DFT results

CaWO4 (I41/a) | r²SCAN+U | bulk modulus: 85 GPa; vs measured: bulk modulus = 74 GPa (scheelite, powder, ADXRD in diamond-anvil cell)